Calculated properties

Crystal	Space group	System	Functional	Remark	Calculated widest gap near the Fermi level [eV]	Calculated gap between filled and empty levels [eV]	experiment
Sb₂Se₂Te	#160	Bi_Te, site fraction 1/7	DFT (LDA)	-	0.434	0.000	-
wolframite-type scandium orthotantalate	-	-	DFT (r2SCAN)	-	4.666	4.666	-
MgZn₅S₃Se₃	#156	Va_Se⁰ (site 3 of 3), 36-site supercell	PBE+D3	-	1.909	1.909	-
Mg₂PtO₄	#74	Ag_Mg (4-fold site), site fraction 1/8	DFT (LDA)	-	0.841	0.000	-
rhombohedral chromic bromide	-	Va_Cr⁰, 32-site supercell	DFT (LDA)	-	1.015	0.063	undoped CrBr3 (R-3): optical gap 1.68 eV (4.2 K, optical absorption)
GST-124 (GeSb₂Te₄)	#160	I_Te (next to 3 Ge and 3 Sb), with 6.25% iodine	r²SCAN+rVV10	-	0.232	0.000	-
ordered Ge₀.₆₂₅Si₀.₃₇₅	#156	-	hybrid DFT (HSE06)	-	0.961	0.961	-
ordered Si₀.₂₅Ge₀.₇₅O₂	#5	Geᵢ⁰, 24-site supercell	PBE+D3(BJ)	-	2.436	2.436	-
plumbous fluoride (PbF₂)	#225	Na_Pb, site fraction 1/8	hybrid DFT (HSE06)	-	5.686	0.000	undoped PbF2 (cubic, Fm-3m): band gap 5.0 eV
niobium(III) nitride (NbN)	#109	S_N, site fraction 1/18	DFT-PBEsol	-	0.244	0.000	undoped NbN (Fm-3m): band gap 0 eV (a metal, no gap)
ordered AlP₀.₅As₀.₅	#31	Va_Al⁰ (next to 3 As and 1 P), 32-site supercell	DFT-PBE	doubtful: the moment doesn't fit the electron count, so bands are partly filled on this k-mesh	0.964	0.000	-
zinc-blende gallium monoarsenide	-	Ga_As⁰, 32-site supercell	DFT (r2SCAN)	doubtful: the moment doesn't fit the electron count, so bands are partly filled on this k-mesh	0.574	0.000	undoped GaAs (sphalerite, F-43m): band gap 1.43 eV (at Γ)
ordered Cd₀.₅Zn₀.₅S	#156	Se_S (next to 1 Cd and 3 Zn), site fraction 1/18	DFT (LDA)	-	1.095	1.095	-
ordered Sn₀.₇₅Si₀.₂₅C	#38	B_Si, with 16.7% boron	AM05	-	0.825	0.000	-
BiSbSeTe2	-	neutral Te-on-Se antisite in a sheet, 35-atom cell	hybrid DFT (HSE06)	-	1.197	1.197	-
BaSrF4	R-3m	neutral Sr-on-Ba antisite, 24-atom cell	PBE+D3	-	6.351	6.351	-
AlSb	Cmc21	Te substituting for Sb, under +0.5% of biaxial strain in the (11-20) plane, 6.25% Te	PBEsol+D3(BJ)	-	0.931	0.000	undoped AlSb (F-43m): band gap 1.68 eV (27 K)
ordered InP₀.₂₅As₀.₇₅	#35	Sn_As (site 2 of 3), with 8.33% tin	r²SCAN+D3(BJ)	-	0.207	0.000	-
MgZnO2	Cmmm	In substituting for Zn, under +1.6% of biaxial strain in the (001) plane ({001} on the underlying tetragonal axes), 1 in 8	DFT (LDA)	-	1.696	0.000	MgZnO2 (alloy, P63mc): band gap 4.5 eV (film)
cadmium monoxide (CdO)	#136	Oᵢ⁰, 32-site supercell	hybrid DFT (HSE06)	-	1.362	1.362	undoped CdO (Fm-3m): optical gap 2.5 eV (direct)
BiSb₃Te₆	-	2D sheet	hybrid DFT (HSE06)	-	1.080	1.080	-
ordered Si₀.₅Ge₀.₅	#62	-	HSE03	-	0.713	0.713	Si0.5Ge0.5 (alloy, amorphous): optical gap 1.45 eV (film, hydrogenated a-Si,Ge:H, about 50 at.% Ge, glow discharge, Tauc plot)
WMoSe4	-	P substituting for Se (next to 2 Mo and 1 W) in a sheet, 1 in 24	DFT (r2SCAN)	-	1.647	0.000	-
cadmoselite (cadmium(II) selenide)	-	Va_Cd⁰, 36-site supercell	DFT (LDA)	-	0.651	0.000	undoped CdSe (P63mc): band gap 1.7 eV (300 K)